crystal	space group	system	functional	calculated bandgap [eV]	experiment
ordered Cd0.5Zn0.5Te	R3m, #160	(11-20) facet, 6.8 Å film	PW91	1.67	-
ZrTiO4	Pmn21	(100) surface, 7.8 Å film	vdW-DF-C09	3.80	bulk ZrTiO4 (alloy, Pbcn): band gap = 3.65 eV (diffuse reflectance at room temperature)
Na4SiGeO6	Cm	-	GW (G0W0 from PBE)	6.13	-
CaCl2	Fm-3m, #225	-	HSE06@PBE	6.39	CaCl2 (Pnnm): band gap = 10.5 eV (single crystal, XPS and quantum yield)